HSE06 gives NbCu2 (space group I4/mmm, No. 139) a lowest optical-branch frequency at the BZ center (negative for an imaginary mode) of 151.8 cm-1.
r2SCAN gives Ti2HgI2Br2 (space group C2/m, No. 12) an enthalpy of formation of -1.00 eV atom⁻¹.
HSE06 gives YAu2Al (space group Fm-3m, No. 225) (on the lattice of YAu2In) a DOS within ~0.2 eV of E_F of 0.369 states/eV per atom and a mean Fermi velocity ⟨v_F⟩ of 9.117 10⁵ m/s.
As measured, Ba3SrTa2O9 (P63/m) has a volume of 16.35 Å³/atom (diffraction). HSE06 gives Ba3SrTa2O9 (space group P63/m, No. 176) a volume per atom of 16.5 A^3/atom.